Ga₆Al₂N₅As₃ (space group No. 1), neutral Ga-on-As antisite defect (Ga_As) (site 2 of 3), 32-site supercell by r2SCAN+SOC → density of states within about 0.4 eV of the Fermi level 0.106 states/eV per atom
(10-10) Mg₃Y₃IrPt₂ surface (space group No. 189), 12.6-Å-thick slab by DFT (PBEsol) → work function 3.17 eV
SrRuSi₃ (space group No. 107), neutral Si-on-Ru antisite defect (Si_Ru), 25-site supercell by DFT (r2SCAN) → mean outward shift of the defect site's first shell of neighbours 0.154 Å, largest shift of a host atom 0.163 Å
(100) Pt₂Ag surface (space group No. 11), 8.1-Å-thick slab by DFT (r2SCAN) → surface energy 1.43 J/m²
(100) TaFeSi surface (space group No. 62), 9.2-Å-thick slab by DFT (r2SCAN) → work function 4.80 eV
(100) LaRhSn₃ surface (space group No. 107), 9.5-Å-thick slab by DFT (r2SCAN) → work function 4.16 eV
MoPt3Ni3 (space group P63/m), (0001) surface, 10.7 Å film by DFT (PBEsol) → work function 5.38 eV
(010) Hg₂InSe surface (space group No. 12), 10.2-Å-thick slab by DFT (r2SCAN) → ionization potential 4.63 eV
YbPdCu4 (space group F-43m) by DFT (r2SCAN) → lattice constant a 6.990 Å [expt.: a = 7.04 Å (polycrystal, X-ray powder diffraction)]
americium trichloride (AmCl₃) (space group No. 176) by LDA+U → volume 23.2 Å³ per atom [expt.: volume 24.86 Å³/atom (diffraction)]
Cd₄S₃Te (space group No. 115), neutral Te-site vacancy (V_Te), 32 atoms per supercell, pure elements as reference by hybrid DFT (HSE06) (remark: doubtful: it includes the strain energy of another functional's geometry) → defect formation energy 2.71 eV
Rb2NaRhF6 (space group Fm-3m), (110) surface, 6.0 Å film by r2SCAN+D3(BJ) → surface energy 0.63 J/m²
Sc6Ag5Sn, (001) film, about 7 Å thick ({110} on the underlying cubic axes), with Mg for the outermost Ag by DFT (PBEsol) → density of states within about 0.2 eV of the Fermi level 1.466 states/eV per atom
Au5CuSn6 (space group P-31m), (11-20) surface, 11.2 Å film by DFT (r2SCAN) → surface energy 0.66 J/m²
SrPdPO₅ (space group No. 15), Ir dopant on a Pd site (Ir_Pd), on 1 of 4 sublattice sites by r2SCAN+rVV10 → density of states within about 0.4 eV of the Fermi level 0.094 states/eV per atom, spin polarisation near the Fermi level -6.94 %, net spin moment of the cell 0.996 μB, largest spin moment on one atom 0.274 μB
(010) CdHg₄SSe₄ surface (space group No. 44), 8.6-Å-thick slab by MS0 (remark: doubtful: it includes the strain energy of another functional's geometry) → surface energy 0.17 J/m²
IrNi3CuAl5 (space group P4mm) by DFT (r2SCAN) → energy of formation -0.66 eV per atom
Pb₃CdS₂Se₂ (space group No. 166) by DFT (r2SCAN) → mean electron mass 0.26 electron masses
Zr₄TaN₄ (space group No. 87), neutral Ta-on-Zr antisite defect (Ta_Zr), 36-site supercell by DFT (r2SCAN) → density of states within about 0.4 eV of the Fermi level 0.297 states/eV per atom
K₂TlInAu₄I₈ (space group No. 16) by HSEsol (remark: doubtful: it includes the strain energy of another functional's geometry) → energy of mixing from KTlAu2I4 and KInAu2I4 in the I222 structure -0.248 meV/atom
Mg₂Pd₃Zn (space group No. 123) by WC → density of states within about 0.2 eV of the Fermi level 0.301 states/eV per atom
CrZn6 (space group I4/mmm), Ni substituting for Zn (site 1 of 2), 1 in 24 by hybrid DFT (HSE06) → density of states within about 0.4 eV of the Fermi level 0.297 states/eV per atom, spin polarisation near the Fermi level 1.92 %, net spin moment of the cell 0.610 μB, largest spin moment on one atom 3.689 μB
stannite copper cadmium tin selenide, Ir dopant on a Sn site (Ir_Sn), on 1 of 4 sublattice sites by hybrid DFT (HSE06) → computed widest gap near the Fermi level 0.666 eV, computed gap between filled and empty levels 0.000 eV [expt.: undoped Cu2CdSnSe4 (I-42m): band gap 0.9 eV]
(11-20) Al₂B₂P₃As surface (space group No. 156), 7.0-Å-thick slab by PBEsol+D3 → ionization potential 5.22 eV